DFT results

We ran r2SCAN+U on monoclinic copper(I) vanadate (space group C2) (no spin) and found that its theoretical smallest valence-to-conduction band separation at the same k-point is 1.38 eV. In the lab, Cu3VO4 (I-42m) shows an optical gap of 1.17 eV (roughly, at an unstated temperature, by diffuse reflectance, on a powder). When monoclinic Be₂GeSiN₄ (space group Pc) is calculated with HSE06, the net spin moment is 0.00 μB per atom. When rock-salt bismuth monoselenide is calculated with r²SCAN, the net spin moment is 0.00 μB per atom. We ran r²SCAN on monoclinic Ni₂Ir₂Pt (space group C2/m) and found that its mean atomic volume is 13.1 Å³ per atom. We ran r2SCAN+D4 on (BF3)(CF4)2(SeF4) (space group P1) and found that its bulk modulus K is 7 GPa. We ran r²SCAN on monoclinic Y₄C₇ (space group P2₁/c) and found that its modulus of rigidity is 66 GPa and its Young modulus is 167 GPa. We ran phonons alone in PBEsol, at 300 K on trigonal CoCuAl₃ (space group P3m1) and found that its electronic mean free path ℓ at T = 300 K is 20.1 nm. When hexagonal SrIn₂P₂ (space group P6₃/mmc) (bands: hse06, direction: fastest, kelvin: 300, field: 100, length: 50, screening: 0.022) is calculated with ensemble Monte Carlo (on r2SCAN's valleys corrected by HSE06, with an input set by hand) (remark: with an input chosen by hand), the maximum of the electron velocity–field curve is 1.17 10⁷ cm/s, the field strength at which the electron drift velocity rises to 90% of its maximum is 6.6 kV/cm, the electron peak-velocity field is 9.1 kV/cm, the percentage fall in electron velocity from its maximum on doubling the field is 38 %, the electron drift velocity at 100 kV/cm is 0.71 10⁷ cm/s and the ensemble-averaged electron energy at a field strength of 100 kV/cm is 0.396 eV. We ran PBEsol on tetragonal ThBeB₃ (space group P4/mbm) and found that its modulus of rigidity is 132 GPa and its Young modulus is 312 GPa. When hexagonal TiW₃P₄ (space group P6̄m2) is calculated with r2SCAN, with independent particles, the thin-film extinction coefficient (k) at λ = 365 nm is 2.89 and the index of refraction of the film at 365 nm is 3.39. We ran Slack's formula on r2SCAN+rVV10's elastic constants on SrThAsP (space group F-43m) and found that its κ_lat at 300 K from Slack's equation is 6.5 W/m·K. When tetragonal Ca₃YTe₄ (space group P4/mmm) is calculated with anisotropic Eliashberg theory in r2SCAN, the superconducting transition temperature from anisotropic Eliashberg theory with the r2SCAN functional is 4.0 K. When a (311) slab of cubic MgAgAs (space group F4̄3m) is calculated with r²SCAN (remark: perhaps lowered by a distortion), the specific surface energy is 0.49 J/m^2. When monoclinic chromium tantalate (space group P2/c) is calculated with r²SCAN, the ρ_calc is 7.71 g cm⁻³, the energy above the convex hull of competing phases is -20 meV atom⁻¹ and the cohesive energy (E_coh) is 6.64 eV per atom. We ran r2SCAN+rVV10 on triclinic AgAuAs₂Te₂ (space group P1̄) and found that its mean atomic volume is 25.4 Å³ per atom. We ran the study of doping limits (r2SCAN, against HSE06's band edges) on hexagonal Y2O2S (space group P-3m1) and found that its p-type doping limit above the VBM is 0.28 eV and its n-type doping limit below the conduction band minimum is -0.64 eV. When tetragonal MgNiO₂ (space group P4/mmm) is calculated with r2SCANh, the mean atomic volume is 9.1 Å³ per atom. We ran r2SCAN+rVV10 on cubic LiSbSe₂ (space group Fd3̄m) and found that its bulk modulus K is 45 GPa. We ran Boltzmann transport with scattering in proportion to the density of states (r2SCAN's bands fitted to HSE06's, with spin-orbit coupling) on tetragonal LiCuSc₂O₂Se₂ (space group P4̄m2) (temperature: 600, bands: hse06, doping: 21) and found that its Seebeck coefficient at 600 K and an electron concentration of 10²¹ cm⁻³ with a scattering rate proportional to the density of states is -120 uV/K and its Seebeck coefficient at 600 K and a hole concentration of 10²¹ cm⁻³ with a scattering rate proportional to the density of states is 120 uV/K. We ran HSE06+D3 on Al2SeS2 (space group R3m) and found that its theoretical smallest valence-to-conduction band separation at the same k-point is 2.73 eV and its ρ_calc is 3.32 g cm⁻³. When monoclinic RaNiO(O₂) (space group P2₁/m) is calculated with HSE06, the formation energy is -1.48 eV per atom. We ran r²SCAN on CrAlB (space group Cmcm) and found that its modulus of rigidity is 160 GPa and its Young modulus is 380 GPa. We ran r²SCAN on orthorhombic BaMg₂Bi₂ (space group Pnma) and found that its mean atomic volume is 33.7 Å³ per atom. As measured, BaMg2Bi2 (P-3m1) has a volume of 33.63 Å³/atom (diffraction). When orthorhombic ZnAl₃As₃S (space group Pmn2₁) is calculated with HSEsol, the theoretical band-gap energy is 2.29 eV.